Computed values

formula & symmetry & system & functional & theoretical energy gap [eV] & measured \\
\hline
CaF2 (calcium fluoride) & No. 225 & +1% [001] uniaxial strain & DFT-r2SCAN & 8.00 & unstrained CaF2 (Fm-3m): band gap = 12.0 eV \\